Computed values

DFT-PBE run on ordered Ga0.5Al0.5N (R3m), uniaxial strain ε = +0.5% along [1-100] finished: energy relative to the unstrained cell = 0.252 meV/atom, uniaxial stress, positive in tension = 1.441 GPa
DFT-PBEsol run on WSiC2 (R3m) finished: lowest optical phonon at the zone centre (negative if imaginary) = 133.2 cm⁻¹
PET-MAD-S 1.6 (machine-learned potential) run on TiRhAl2 (P-6m2) finished: formation energy = -0.5 eV per atom
DFT-PBEsol run on RuO2 (P42/mnm) finished: resistivity at 300 K = 40 μΩ cm [observed: resistivity 50 μΩ cm]
DFT-PBEsol run on zircon-type LuPO4 (I41/amd), at 3 GPa finished: bulk modulus = 174 GPa [observed: LuPO4 (I41/amd): bulk modulus 184 GPa (powder, high-pressure X-ray diffraction)]
DFT-PBEsol run on ZnS (F-43m), lattice parameters set to ZnSe values finished: hole mass (harmonic mean over directions) = 0.320 m_e [observed: unstrained ZnS (zincblende, F-43m): hole mass 0.59 m_e (300 K)]
DFT-PBEsol run on Ta3TiC4 (P4/mmm) finished: bulk modulus = 326 GPa
PET-OMAD-S (machine-learned potential) run on NbVIr6 (Fm-3m) finished: formation energy = -0.5 eV per atom
DFT-PBEsol run on ordered Cd0.25Zn0.75O (P-43m) (remark: without LO-TO splitting) finished: highest zone-center phonon frequency = 512 cm⁻¹
DFT-PBEsol run on InAl2As2Sb (I-4m2) finished: volume = 27 Å³ per atom
DFT-PBEsol run on ordered Ga0.75Al0.25As (R3m) finished: hole mass (harmonic mean over directions) = 0.101 m_e, shear modulus (Hill average) = 42.15 GPa, Young's modulus (Hill average) = 105.4 GPa, Poisson's ratio (Hill average) = 0.250, Vickers hardness (empirical estimate) = 6.365 GPa
DFT-PBE run on AlB2-type TiB2 (P6/mmm), uniaxial strain ε = -1.2% along [1-100] finished: calculated band gap = 0.0 eV [observed: unstrained TiB2 (P6/mmm): band gap 0 eV (a metal, no gap)]